Calculated properties

When ScP [P-6m2] is calculated with r2SCAN, the cell volume per atom is 20 Å³ per atom. As measured, ScP (Fm-3m) has a volume of 18.74 Å³/atom (diffraction).
We ran OFR2 on Rh₃CaGe₂ [P6/mmm, hexagonal] and found that its cell volume per atom is 17 Å³ per atom.